{"compound": "CoMnP", "space_group": "P6̄2m", "system": "with the lattice vectors of MnRhP", "method": "PBEsol+DMFT", "maximum dynamically screened moment of a d shell in the paramagnetic state [Bohr magnetons]": 3.391, "largest instantaneous d-shell magnetic moment [Bohr magnetons]": 3.578}
{"compound": "ordered In₀.₈Ga₀.₂Sb₀.₄As₀.₆", "space_group": "Cm", "method": "hybrid DFT (HSE06)", "remark": "doubtful: it includes the strain energy of another functional's geometry", "E_f [eV atom⁻¹]": -0.3}
{"compound": "C40 TiSi2", "space_group": "P6222", "system": "-2% biaxial strain in the (10-10) plane", "method": "DFT (r2SCAN)", "c lattice constant [Å]": 6.431, "density ρ [g cm⁻³]": 4.263, "mean distance to the closest neighbouring atom [Å]": 2.521, "minimum first-shell distance around Si [Å]": 2.511, "longest Si–neighbour distance in the first coordination sphere [Å]": 2.785, "ε_zz (z normal to the (101̄0) plane) [%]": 0.620, "experiment": "TiSi2 (P6422): a = 4.69, c = 6.49 Å (film, Bragg-Brentano X-ray diffraction); unstrained TiSi2 (orthorhombic, Fddd): density = 4 g/cm³"}
{"compound": "Cs₃NbO₈", "space_group": "I4̄2m", "method": "hybrid DFT (HSE06)", "mean atomic volume [A^3/atom]": 20}
{"compound": "GaHg₂NaS₄", "space_group": "P1", "method": "BEEF-vdW", "m_e* [m0]": 0.12}
{"compound": "BiTaO₄ (bismuth tantalate)", "space_group": "Pnna", "method": "HSEsol", "calculated smallest direct gap [eV]": 4.358, "median optical excitation energy [eV]": 7.381, "experiment": "BiTaO4 (P-1): band gap = 3.06 eV (powder, UV-vis diffuse reflectance)"}
{"compound": "CoGeSn₂Sr", "space_group": "I4mm", "method": "PET-OMat-S (machine-learned potential)", "E_f [eV atom⁻¹]": -0.4}
{"compound": "CrIn₄MgSe₈", "space_group": "R3m", "method": "PBEsol+DMFT", "calculated energy gap [eV]": 0.0}